Computed values

When Cr₃LiO₈ [Pnnm] (+1% [001] uniaxial strain) is calculated with PET-OMat-S (machine-learned potential) (remark: not the ground state), the E_strained − E_unstrained is 0.556 meV atom⁻¹ and the tension-positive uniaxial stress is 1.435 GPa.
When TiMo₂Ta₂C₅ [I4/mmm] is calculated with PBEsol, the mean atomic volume is 10 Å^3/atom.
We ran SevenNet-0 (machine-learned potential) on hexagonal CrSi₂ (+2% [0001] uniaxial strain) and found that its E_strained − E_unstrained is 2.535 meV atom⁻¹ and its tension-positive uniaxial stress is 3.309 GPa.
Measurements on VN (Fm-3m) find a volume of 8.77 Å³/atom (diffraction). When rock-salt VN [Fm-3m] is calculated with PBE, the mean atomic volume is 9 Å^3/atom.